Calculated properties

Calculations on Ge8SSe7 (space group Pm) with rev-vdW-DF2 yield a volume of 23 Å³ per atom.
Calculations on InGa3N3Sb (space group P3m1) (-0.5% biaxial strain in the (0001) plane) with GFN1-xTB (tight binding) yield a volume of 15 Å³ per atom.
With DFT (LDA), we obtain for gamma-TiCu (space group P4/nmm) (+1.5% biaxial strain in the (001) plane) a volume of 14 Å³ per atom. Experiment gives unstrained TiCu (P4/nmm) a volume of 14.22 Å³/atom (diffraction).
Calculations on FePt3 (space group Cmmm) with MEAM (force field) yield a volume of 14 Å³ per atom. Experimentally, FePt3 (Pm-3m) has a volume of 14.42 Å³/atom (diffraction).
Calculations on Ni3PdSi4 (space group Pm) with PET-OMat-S (machine-learned potential) yield a volume of 13 Å³ per atom.
Calculations on AsSbSe2Te (space group R3m) with PET-MAD-S 1.6+D3(BJ) (machine-learned potential) yield a volume of 26 Å³ per atom.
Calculations on PdNiK4As4 (space group C2/m) with DFT-PBEsol yield a volume of 27 Å³ per atom.
Calculations on WMoN2 (space group Pmm2) (+3% biaxial strain in the (010) plane) with PET-OMat-S (machine-learned potential) yield a volume of 11 Å³ per atom.
With DFT-PBEsol, we obtain for LaYSc2O6 (space group I-42m) (+1.5% biaxial strain in the (110) plane) a volume of 13 Å³ per atom.
With DFT-PBEsol, we obtain for AlNiCu (space group Pmmm) a volume of 14 Å³ per atom.
Calculations on K2AgF4 (space group Cmmm) with SevenNet-0 (machine-learned potential) yield a volume of 19 Å³ per atom. Experimentally, K2AgF4 (Cmce) has a volume of 17.95 Å³/atom (200 K, diffraction).
Calculations on hafnium silicon selenide (HfSiSe) (space group P4/nmm) with PBE+D3(BJ) yield a volume of 18 Å³ per atom. Measurements on it find a volume of 18.27 Å³/atom (diffraction).